First-principles data

PBE0@PBE gives orthorhombic AgAlLi₂N₂ (space group Pmn2₁, #31) a calculated electronic band gap of 2.1 eV.
SevenNet-0 (machine-learned potential) predicts that tetragonal CuNi (space group P4/nmm, #129) has a ΔEf of 0.0 eV per atom.
DFT (PBEsol) gives tetragonal BeTe₃ (space group P4̄2₁m, #113) (remark: doubtful: the cell is unstable against strain in DFT) an elastic tensor component C11 of 38.84 GPa, an elastic tensor component C12 of 68.62 GPa, an elastic tensor component C13 of 18.19 GPa, an elastic tensor component C33 of 24.80 GPa and an elastic tensor component C44 of 3.55 GPa.
DFT (PBEsol) gives tetragonal Ge₅Si₄Sn (space group I4̄m2, #119) a calculated lowest direct bandgap of 0.155 eV.
r2SCAN meta-GGA predicts that cubic Cl₆CuInRb₂ (space group Fm3̄m, #225) has a unit-cell edge length a of 10.09 Å, a ρ_calc of 3.629 g/cm³, a ⟨dNN⟩ of 2.718 Å, a shortest bond length from Cu to its first coordination sphere of 2.500 Å and a first-shell Cu bond distance (max.) of 2.500 Å.
DFT (PBE) gives monoclinic AgCLiO₃ (space group Pm, #6) a unit-cell edge length a of 3.316 Å, a cell length b of 9.408 Å, a c of 4.961 Å, a ρ_calc of 3.840 g/cm³, a ⟨dNN⟩ of 1.543 Å and a conventional unit cell angle β of 102.3 degrees.
PBE0 gives trigonal Li₃O₂Rb (space group P3̄m1, #164) a calculated electronic band gap of 3.9 eV.
PET-MAD-S 1.6 (machine-learned potential) gives rhombohedral BrCuILi (space group R3m, #160) a lowest optical-branch frequency at the BZ center (negative for an imaginary mode) of 31.98 cm-1.
rev-vdW-DF2 predicts that trigonal AsBGaN (space group P3m1, #156) (external pressure of 0.5 GPa) has a cell volume per atom of 14 Å^3/atom.
r2SCAN meta-GGA gives hexagonal LaLuRu₆Si₄ (space group P6/mmm, #191) (external pressure of 3 GPa) a unit-cell edge length a of 5.541 Å, a c of 7.201 Å, a ρ_calc of 8.954 g/cm³, a ⟨dNN⟩ of 2.531 Å, a shortest bond length from Lu to its first coordination sphere of 3.199 Å and a first-shell Lu bond distance (max.) of 3.601 Å.
DFT (PBEsol) predicts that hexagonal Ba₂Cu₂PSb (space group P6̄m2, #187) has a near-Fermi-level density of states (DOS, window half-width ≈ 0.2 eV) of 0.222 states/eV per atom.
DFT (PBEsol) gives hexagonal epsilon-niobium nitride (initial space group P63/mmc, form 1) a cell volume per atom of 11 Å^3/atom. As measured, NbN (Fm-3m) has a volume of 10.57 Å³/atom (diffraction).